Calculated properties

formula  space group  functional  result  expt.
monoclinic NaBN₂H₆ (sodium hydrazinidoborane)  P2₁/c  DFT-r2SCAN  electronic dielectric constant 2.44; phonon contribution to the static permittivity 1.98; refractive index 1.56; birefringence Δn 0.029; reflectivity below the band gap 0.048; electronic polarisability 6.91 Å³ per formula unit  -
2H-gallium monosulfide  -  r2SCAN and r2SCAN+rVV10  electronic dielectric constant 5.93; phonon contribution to the static permittivity 2.20; refractive index 2.43; birefringence Δn 0.320; reflectivity below the band gap 0.174; electronic polarisability 6.39 Å³ per formula unit  electronic permittivity = 6.54 (beta, hexagonal layered, single crystal, in the basal plane, 300 K, refractive index dispersion from transmission and reflection), refractive index = 2.715 (at 633 nm)
rhombohedral AgSbSeS  R3m  DFT-HSE06  electronic dielectric constant 9.16; refractive index 3.03; birefringence Δn 0.609; reflectivity below the band gap 0.253; electronic polarisability 18.5 Å³ per formula unit  -
tetragonal NiAs₂O₄  P4₂/mbc  r2SCAN+U and HSE06  electronic dielectric constant 3.91; phonon contribution to the static permittivity 4.17; refractive index 1.98; birefringence Δn 0.133; reflectivity below the band gap 0.108; electronic polarisability 11.3 Å³ per formula unit  -
monoclinic Sn₃In₂S₇  P2₁/m  DFT-r2SCAN  electronic dielectric constant 10.1; phonon contribution to the static permittivity 51.0; refractive index 3.18; birefringence Δn 0.369; reflectivity below the band gap 0.271; electronic polarisability 50.0 Å³ per formula unit  -
monoclinic Sr₄O₄Se₃  Pm  DFT-r2SCAN  electronic dielectric constant 4.18; phonon contribution to the static permittivity 8.66; refractive index 2.05; birefringence Δn 0.067; reflectivity below the band gap 0.118; electronic polarisability 29.9 Å³ per formula unit  -
rhombohedral GaTe (gallium monotelluride)  R3m  DFT-HSE06  electronic dielectric constant 8.25; refractive index 2.87; birefringence Δn 0.411; reflectivity below the band gap 0.234; electronic polarisability 10.3 Å³ per formula unit  GaTe (C2/m): electronic permittivity = 6.2
orthorhombic GeS (germanium(II) sulfide)  P2₁2₁2₁  DFT-HSE06  electronic dielectric constant 8.59; refractive index 2.93; birefringence Δn 0.060; reflectivity below the band gap 0.241; electronic polarisability 7.93 Å³ per formula unit  GeS (Pnma): electronic permittivity = 14.8 (along c), refractive index = 3.48 (at 589 nm)
orthorhombic La₂Se₂S  Cmc2₁  DFT-HSE06  electronic dielectric constant 6.87; refractive index 2.62; birefringence Δn 0.097; reflectivity below the band gap 0.201; electronic polarisability 22.1 Å³ per formula unit  -
monoclinic PdSiSe₃  C2/m  r2SCAN and r2SCAN+rVV10  electronic dielectric constant 8.01; phonon contribution to the static permittivity 0.87; refractive index 2.83; birefringence Δn 0.835; reflectivity below the band gap 0.228; electronic polarisability 20.0 Å³ per formula unit  -
tetragonal Cd₃Hg₂SeS₄  I-4m2  r2SCAN and r2SCAN+rVV10  electronic dielectric constant 7.54; phonon contribution to the static permittivity 6.27; refractive index 2.75; birefringence Δn 0.135; reflectivity below the band gap 0.217; electronic polarisability 42.4 Å³ per formula unit  -
monoclinic TiCu₂Se₃  C2/m  DFT-r2SCAN  electronic dielectric constant 15.1; phonon contribution to the static permittivity 7.31; refractive index 3.89; birefringence Δn 1.020; reflectivity below the band gap 0.349; electronic polarisability 23.1 Å³ per formula unit  -